Calculated properties

Formula & Space group & System & lab value & Method & Remark & Result \\
\hline
MnAu2Al & P4/mmm, no. 123 & - & - & r2SCAN meta-GGA & not the ground state & unit-cell edge length a 4.439 Å; unit cell dimension c 3.296 Å \\
zircon-type holmium vanadate & - & - & - & HISS & - & magnetic moment 0.67 μ_B/atom \\
Ti3Cu & Pm-3n, no. 223 & neutral point defect Vac_{Cu}, supercell of 32 atoms & - & r2SCAN meta-GGA & - & average outward movement of the atoms coordinating the defect site 0.044 Å; greatest distance moved by any host atom 0.044 Å \\
SrPt2In2 & C2/m, no. 12 & - & - & r2SCAN meta-GGA & - & electronic density of states near the Fermi level (within about 0.2 eV) 0.385 states/eV per atom \\
dhcp aluminium & P63/mmc, no. 194 & neutral point defect Vac_{Al} (site 1 of 2), 36-atom cell, chemical potentials of the pure elements & - & MEAM (force field) & - & formation enthalpy 0.65 eV \\
Hf2S3Se & - & point defect Te_{Se} in a sheet, 1-in-6 replacement & - & DFT (PBEsol) & - & E_vac − E_VBM 5.86 eV \\
L12 Pt3In & Pm-3m, no. 221 & - & volume = 15.86 Å³/atom (diffraction) & r2SCAN+D3(BJ)+SOC & - & volume per atom 15.9 Å^3/atom \\
Ru2PtAl3 & Cmmm, no. 65 & neutral point defect N_{i}, 24-atom cell, chemical potentials of the pure elements & - & vdW-DF2 & doubtful: it includes the strain energy of another functional's geometry & formation enthalpy 2.35 eV \\
TiCu3 & Pmmn & (100) surface, 6.4 Å film & - & WC & doubtful: it includes the strain energy of another functional's geometry & specific surface energy 2.26 J/m^2 \\
pyrite-type GeN2 & - & point defect Be_{Ge}, 1-in-16 replacement & - & HSE06 hybrid DFT & - & ΔE_sub 1.44 eV \\
Li5IrO4 & C2/m, no. 12 & - & - & HSE06 hybrid DFT & - & maximum local spin moment 1.451 Bohr magnetons \\
Au8Cu6InGa & Cmmm, no. 65 & - & - & DFT (PBEsol) & - & electronic density of states near the Fermi level (within about 0.4 eV) 0.303 states/eV per atom \\